We ran DFT-PBE on Cu₃Ti₂ [P4/nmm] and found that its volume is 13.9 Å³/atom. In the lab, it shows a volume of 13.67 Å³/atom (diffraction).
We ran r2SCAN+rVV10 on RhI3 [C2/m] (no spin) and found that its volume is 32.5 Å³/atom.
When Be₂CrLiO₄ [P3m1] is calculated with r2SCAN+U, the volume is 7.8 Å³/atom.
When Zn2(BO3)(OH) [P21] is calculated with DFT-r2SCAN, the volume is 11.8 Å³/atom.
When Cl₆Fr₂NaSb [P6₃mc] is calculated with HSEsol, the volume is 31.9 Å³/atom.
When BCo₂Mn₂ [Ibam] is calculated with DFT-r2SCAN, the volume is 10.7 Å³/atom.
We ran DFT-r2SCAN on Ta2NiB2H [P4/mbm] and found that its volume is 9.5 Å³/atom.
When GdMnSi [P4/nmm] is calculated with DFT-PBE, the volume is 18.7 Å³/atom.
When TeTl [I4/mcm] is calculated with r2SCAN+rVV10, the volume is 32.6 Å³/atom. Measurements on it find a volume of 32.37 Å³/atom (diffraction).
When F₆NbZr [Fm3̄m] is calculated with DFT-r2SCAN, the volume is 18.6 Å³/atom.
We ran DFT-r2SCAN on KLaO₄Pd [P4/nmm] and found that its volume is 14.6 Å³/atom.
We ran DFT-r2SCAN on K₂O [P4/n] (spin polarization neglected) and found that its volume is 21.4 Å³/atom. In experiments on K2O (Fm-3m), the volume is 22.22 Å³/atom (diffraction).
When SrOsO3 [Pnma] is calculated with DFT-r2SCAN, the volume is 12.3 Å³/atom.
When Br₄LiRbZn [I4̄] is calculated with DFT-r2SCAN, the volume is 36.6 Å³/atom.
When AsMn₄RbSe₃ [Cm] is calculated with r2SCAN+rVV10, the volume is 25.2 Å³/atom.
When IrLuOSe₂ [P3̄m1] is calculated with vdW-DF-cx, the volume is 18.0 Å³/atom.
When As₃Ni₄P₅ [R3] is calculated with DFT-r2SCAN, the volume is 14.3 Å³/atom.
When TaSn2 [Fddd] is calculated with DFT-PBE, the volume is 22.7 Å³/atom. Measurements on it find a volume of 22.04 Å³/atom (diffraction).
When AcCl₃ [P6₃/m] is calculated with DFT-r2SCAN, the volume is 29.4 Å³/atom. When it is measured, the volume is 28.74 Å³/atom (diffraction).
We ran DFT-PBE on BeOs₂Si [Fm3̄m] and found that its volume is 12.0 Å³/atom.
When Ag2TeI6 [C2] is calculated with DFT-r2SCAN, the volume is 39.7 Å³/atom.
When BrI₃Tl₄ [Im3̄m] is calculated with r2SCAN+rVV10, the volume is 35.3 Å³/atom.
We ran r2SCAN+rVV10 on Ni₃Rb₂Se₄ [Fddd] and found that its volume is 24.0 Å³/atom.
We ran DFT-r2SCAN on CdClF [R3̄m] and found that its volume is 19.2 Å³/atom.
We ran DFT-r2SCAN on BeNNa [Cmce] and found that its volume is 10.8 Å³/atom.
We ran DFT-r2SCAN on La₂O₃ [Pnma] and found that its volume is 15.9 Å³/atom. In experiments on La2O3 (Ia-3), the volume is 18.62 Å³/atom (diffraction).
When AlO₄Sb [I4₁md] is calculated with DFT-r2SCAN, the volume is 10.2 Å³/atom.
We ran DFT-r2SCAN on Ag₉MnO₂ [P3̄m1] and found that its volume is 15.6 Å³/atom.
We ran r2SCAN+U on Na5V2N2F10 [P-1] and found that its volume is 14.9 Å³/atom.
When MgPSe₃ [R3̄] is calculated with DFT-PBE, the volume is 27.9 Å³/atom. When it is measured, the volume is 23.91 Å³/atom (diffraction).
When KH3PO4Cl [P63mc] is calculated with r2SCAN+rVV10, the volume is 12.6 Å³/atom.
We ran r2SCAN+D4 on CH₃I [Pnma] and found that its volume is 15.6 Å³/atom.